{"compound": "Pd0.125Cd0.875Se", "space_group": "P63mc", "system": "configurationally random alloy", "method": "r²SCAN+rVV10", "remark": "The cell didn't keep the structure that is given, since its atoms moved up to 1.1 Å from their sites and it was strained by 9%, so its values are those of a distorted form", "volume [Å³ per atom]": 26.8}
{"compound": "Mn5(TeO3)4Cl2", "space_group": "P21/c", "method": "r²SCAN+U+rVV10", "volume [Å³ per atom]": 15.5, "observed": "volume 15.94 Å³/atom (293 K, diffraction)"}
{"compound": "Cu0.125Mg0.875WO4", "space_group": "P2/c", "system": "configurationally random alloy", "method": "r²SCAN", "volume [Å³ per atom]": 10.9}
{"compound": "Mg0.622Zn0.378Se", "space_group": "F-43m", "system": "random alloy", "method": "r²SCAN+rVV10", "volume [Å³ per atom]": 24.6}
{"compound": "Ni3Sb4O6F6", "space_group": "I-43m", "method": "r²SCAN+U", "volume [Å³ per atom]": 14.0, "observed": "volume 13.87 Å³/atom (293 K, diffraction)"}
{"compound": "freboldite (cobalt(II) selenide)", "method": "r²SCAN", "volume [Å³ per atom]": 15.7, "observed": "volume 15.12 Å³/atom (diffraction)"}
{"compound": "PbSe0.489S0.511", "space_group": "Fm-3m", "system": "random alloy", "method": "r²SCAN+rVV10", "volume [Å³ per atom]": 27.6}
{"compound": "quadruple perovskite SrCu3Ru4O12", "method": "r²SCAN", "volume [Å³ per atom]": 10.3}
{"compound": "triclinic C7H7LaN2O8", "space_group": "P-1", "method": "r²SCAN+rVV10", "volume [Å³ per atom]": 10.3}
{"compound": "Bi8Se7", "space_group": "P-3m1", "method": "r²SCAN+rVV10", "volume [Å³ per atom]": 30.3}
{"compound": "B0.969In0.031P", "space_group": "F-43m", "system": "random alloy", "method": "r²SCAN", "volume [Å³ per atom]": 12.0}
{"compound": "Cr0.062W0.938Te2", "space_group": "P63/mmc", "system": "configurationally random alloy", "method": "r²SCAN+rVV10", "volume [Å³ per atom]": 25.7}
{"compound": "Ho0.5Lu1.5Ge2O7", "space_group": "P41212", "system": "configurationally random alloy", "method": "r²SCAN", "volume [Å³ per atom]": 12.7}
{"compound": "Ta2O4.667Se0.333", "space_group": "C2/c", "system": "configurationally random alloy", "method": "r²SCAN", "remark": "The cell didn't keep the structure that is given, since its atoms moved up to 0.9 Å from their sites, so its values are those of a distorted form", "volume [Å³ per atom]": 12.7}
{"compound": "Sr3Fe3NbSi2O14", "space_group": "P321", "method": "r²SCAN+U", "volume [Å³ per atom]": 13.4}
{"compound": "Fe2O(BO3) warwickite", "space_group": "P21/c", "method": "r²SCAN+U", "volume [Å³ per atom]": 10.0, "observed": "volume 9.83 Å³/atom (diffraction)"}
{"compound": "hexagonal V2GaC", "space_group": "P63/mmc", "method": "r²SCAN", "volume [Å³ per atom]": 11.8}
{"compound": "tetragonal CaAu2O4", "space_group": "I41/a", "method": "r²SCAN", "volume [Å³ per atom]": 13.0, "observed": "volume 12.86 Å³/atom (diffraction)"}
{"compound": "PrIrP", "space_group": "I41md", "method": "r²SCAN", "volume [Å³ per atom]": 20.2}
{"compound": "Zr5Ge0.75Pt2.25", "space_group": "P63/mcm", "system": "random alloy", "method": "r²SCAN", "volume [Å³ per atom]": 19.9}
{"compound": "In0.75Y0.25TaO4", "space_group": "P2/c", "system": "configurationally random alloy", "method": "r²SCAN", "volume [Å³ per atom]": 12.3}
{"compound": "monoclinic CrRh2Se4", "space_group": "C2/m", "method": "r²SCAN", "volume [Å³ per atom]": 19.3}
{"compound": "Ga0.883Al0.117N", "space_group": "P63mc", "system": "configurationally random alloy", "method": "r²SCAN", "volume [Å³ per atom]": 11.3}
{"compound": "monoclinic SrGa2Ge2O8", "space_group": "P21/c", "method": "r²SCAN", "volume [Å³ per atom]": 14.8, "observed": "volume 14.68 Å³/atom (diffraction)"}
{"compound": "rhombohedral SRO", "space_group": "R-3c", "method": "r²SCAN", "volume [Å³ per atom]": 12.1, "observed": "SrRuO3 (Pnma): volume 12.08 Å³/atom (diffraction)"}
{"compound": "Sb0.125Ga1.875O3", "space_group": "C2/m", "system": "configurationally random alloy", "method": "r²SCAN", "volume [Å³ per atom]": 10.8}
{"compound": "tetragonal Fe7Zn", "space_group": "I4/mmm", "method": "r²SCAN", "volume [Å³ per atom]": 11.9}
{"compound": "NaInGe2Cl8", "space_group": "P-1", "method": "r²SCAN+rVV10", "volume [Å³ per atom]": 26.2}
{"compound": "Ag0.5Cu0.5AlSe2", "space_group": "I-42d", "system": "configurationally random alloy", "method": "r²SCAN", "volume [Å³ per atom]": 23.1}
{"compound": "tetragonal yttrium thiophosphate", "space_group": "I41/acd", "method": "r²SCAN", "volume [Å³ per atom]": 22.9, "observed": "volume 22.47 Å³/atom (diffraction)"}
{"compound": "Nb0.143Pt0.857Se2", "space_group": "P-3m1", "system": "configurationally random alloy", "method": "r²SCAN+rVV10", "volume [Å³ per atom]": 21.9}
{"compound": "Co0.5Mn0.5Pt3", "space_group": "Pm-3m", "system": "configurationally random alloy", "method": "r²SCAN", "volume [Å³ per atom]": 14.7}